Compound  Space group  System  Functional  Remark  Result  observed
monoclinic WMoO4Br4  Pm  ultrathin sheet, 2-layer  optB88-vdW  -  EA 6.21 eV  -
trigonal PdTeSe  P3m1  -  r2SCAN  -  DOS near E_F (about ±0.4 eV) 0.390 states/eV per atom  -
trigonal HfSiC2  P3m1  Al substituting for Si (site 3 of 3), on 1 of 9 sublattice sites  HSE03  doubtful  cell spin magnetic moment 0.000 μB; largest atomic spin magnetic moment 0.044 μB  -
zabuyelite (Li2CO3)  -  (001) facet, 11.5 Å thick  RPBE  -  E_vac − E_VBM 5.89 eV  -
delta-TiN(001) surface  -  4.2 Å thick  PBE  -  work function φ 2.69 eV  TiN (Fm-3m): work function = 4.7 eV
cubic ordered Cs0.75Rb0.25F  Pm-3m  -  AM05  -  effective mass of electrons 0.43 mₑ  -
cubic TiCo2Mn(110) surface  Fm-3m  8.0 Å thick  RPBE  doubtful  work function φ 4.33 eV  -
CsCl-type RuAl  -  Ge substituting for Al, on 1 of 16 sublattice sites  revTPSS  doubtful: it includes the strain energy of another functional's geometry  ΔE_sub 0.06 eV  -
D019 Fe3Ga  P63/mmc  -  PBEsol  -  volume 11.5 Å³ per atom  Fe3Ga (Pm-3m): volume = 12.67 Å³/atom (diffraction)
orthorhombic HfTi3N4Cl4  Cmm2  ultrathin sheet, 2-layer  LDA  doubtful  EA 6.14 eV  -
Ge3Si3N8  R3  -  HSE06@PBE  -  calculated widest DOS gap near the Fermi level E_F 4.611 eV; calculated energy gap between occupied and unoccupied states 4.611 eV  -
rhombohedral NaBiAsBr  R3m  neutral Br monovacancy, 28-atom cell, μ_i = μ_i(pure element)  r2SCAN+D3(BJ)  -  formation energy 3.28 eV  -